DFT results

At the PET-OMat-S (machine-learned potential) level, InGaNAs [R3m] (remark: without LO-TO splitting) shows a highest Γ-point phonon frequency of 520 cm^-1.

At the DFT-PBEsol level, Pt8GeSi7 [Pm] (+4.5% shear strain between [100] and [001]) shows a mean nearest-neighbor separation of 2.419 angstrom, a minimum distance from Ge to its nearest neighbors of 2.447 angstrom and a maximum distance from Ge to its first-shell neighbors of 2.902 angstrom.

At the DFT-PBE level, simple cubic Ge [No. 221] shows a mean atomic volume of 19.8 Å3/atom. Measurements on Ge (Fd-3m) find a volume of 22.63 Å³/atom (298 K, diffraction).

At the DFT-PBEsol level, Zn₂Au [No. 139] shows a density of electronic states g(E) within roughly 0.2 eV on either side of the Fermi level of 0.253 states/eV per atom and a mean carrier speed at the Fermi energy of 11.96 10⁵ m/s.

At the DFT-PBE level, RbH [No. 225] (on the lattice of CsH) shows a bulk modulus K of 5 GPa. Experimentally, RbH (Fm-3m) has a bulk modulus of 10 GPa (powder, high-pressure X-ray diffraction).

At the DFT-PBEsol level, cubic AlLaO₃ [No. 221] shows a mean atomic volume of 10.8 Å3/atom. Experiment gives it a volume of 11.11 Å³/atom (diffraction).

At the DFT-PBEsol level, Sr2AgCrO4 [P4/mmm] (remark: not the ground state) shows a density of 5.899 g/cc, a mean nearest-neighbor separation of 2.188 angstrom, a lattice constant a of 4.079 angstrom, a c-axis length of 6.751 angstrom and an Ag-site bond length averaged over the 4 nearest neighbours of 2.040 angstrom.

At the DFT (LDA) level, Al₈Ni₄Y [No. 139] shows a density of electronic states g(E) within roughly 0.4 eV on either side of the Fermi level of 0.365 states/eV per atom.

According to PBE+D3(BJ), SbVSe4 [P-6m2] has a density of electronic states g(E) within roughly 0.2 eV on either side of the Fermi level of 0.430 states/eV per atom, a DOS spin polarization near EF of -23.57 % and a maximum local spin moment of 0.965 μB.

At the SevenNet-l3i5 (machine-learned potential) level, Zn₃CaO₄ [No. 12] (remark: without LO-TO splitting) shows a highest Γ-point phonon frequency of 491 cm^-1.

At the HSE06@PBE level, AlB₂N₃ [No. 8] shows a calculated lowest direct band-gap energy E_dir of 4.631 eV.

According to DFT-HSE06, a sheet of SnZrSe₄ (+1.5% biaxial strain in its plane) has an E_vac − E_CBM of 6.09 eV.

At the DFT-PBEsol level, Mg₂GeSiN₄ [No. 4] (+1% biaxial strain in the (010) plane) shows a mean atomic volume of 11.3 Å3/atom.

At the GFN1-xTB (tight binding) level, zinc-blende GaAs [F-43m] (+1% uniaxial strain along [110]) shows a ΔE vs. the undeformed cell of 0.556 meV/atom and a uniaxial tensile stress (negative in compression) of 0.743 GPa.

According to vdW-DF-cx, B2 CoAl [Pm-3m] has a density of electronic states g(E) within roughly 0.2 eV on either side of the Fermi level of 0.409 states/eV per atom.

At the DFT-r2SCAN level, FeRbF₄ [No. 123] (+3% biaxial strain in the (001) plane) shows a mean atomic volume of 16.8 Å3/atom. As measured, unstrained FeRbF4 (Pbcm) has a volume of 15.10 Å³/atom (diffraction).

At the DFT-PBE level, HfZrTi2Ge4Si4 [C2] (-1.2% uniaxial strain along [100]) shows a density of electronic states g(E) within roughly 0.4 eV on either side of the Fermi level of 0.331 states/eV per atom.

According to DFT-PBE, a sheet of HgCl₂ has an E_vac − E_CBM of 5.26 eV.

According to DFT-PBEsol, CeBaNaPO₆ [No. 216] (remark: doubtful) has a hole conductivity effective mass (directional harmonic mean) of 1.476 m_0.

According to WC, zinc-blende GeC [F-43m] (-0.75% biaxial strain in the (110) plane) has a hole conductivity effective mass (directional harmonic mean) of 0.343 m_0, a ΔE vs. the undeformed cell of 1.799 meV/atom and a direction-averaged in-plane stress σip (positive for tension) of -3.179 GPa.

According to rSCAN, SnMg₆Sb [No. 38] (remark: doubtful) has a density of electronic states g(E) within roughly 0.2 eV on either side of the Fermi level of 0.388 states/eV per atom.

According to PET-OMat-S (machine-learned potential), Mn₂Na₂AsSb [No. 99] (-2.4% uniaxial strain along [110]) (remark: doubtful: it relaxed to a cell whose proportions differ from the given one's by over 8%) has a ΔE vs. the undeformed cell of 2.406 meV/atom and a uniaxial tensile stress (negative in compression) of -1.699 GPa.

At the DFT-PBEsol level, 3C-GaP shows a bulk modulus K of 85 GPa. In the lab, it shows a bulk modulus of 88.7 GPa (zincblende).

According to WC, infinite-layer CuCaO₂ has a Debye temperature from elastic wave velocities of 575.7 K.

According to DFT-PBE, AlScN₂ [No. 8] (-1.5% biaxial strain in the (010) plane) has an electron effective mass of 0.82 m_0.

At the MACE-MPA-0 (machine-learned potential) level, RuTaBa₂O₆ [No. 123] (remark: without LO-TO splitting) shows a highest Γ-point phonon frequency of 615 cm^-1.

According to DFT-PBEsol, InScO₃ [No. 194] (at 3 GPa) has a mean atomic volume of 12.6 Å3/atom.

At the DFT-PBE level, Y4Fe3Rh6Si5 [R-3m] shows a maximum local spin moment of 0.990 μB.

At the DFT-r2SCAN level, a sheet of MoPtSeTe₃ shows a density of electronic states g(E) within roughly 0.2 eV on either side of the Fermi level of 0.635 states/eV per atom.

According to DFT-PBEsol, SnSi₃O₈ [No. 47] (+2% biaxial strain in the (001) plane, other dimensions held) has a calculated lowest direct band-gap energy E_dir of 2.472 eV.

According to DFT-PBE, MnPd₆O₈ [No. 225] has a mean atomic volume of 12.0 Å3/atom.

According to DFT (LDA), CGe2Si5 [R3m] has a mean atomic volume of 17.6 Å3/atom.